First-principles data

1. Pb₃SnTe₄ (#123), (001) biaxial strain, ε = +1.2%: DFT-PBE strain normal to the (001) plane -0.080 %
2. Pb2SeTe (R-3m): optB88-vdW volume 33.7 Å³ per atom
3. Li₁₆Sb₂N₈O (#148): SevenNet-0 (machine-learned potential) lowest optical phonon at the zone centre (negative if imaginary) 117.1 cm⁻¹
4. MgLu (Pm-3m): PET-OMAD-S (machine-learned potential) volume 24.6 Å³ per atom [experiment: volume 25.33 Å³/atom (diffraction)]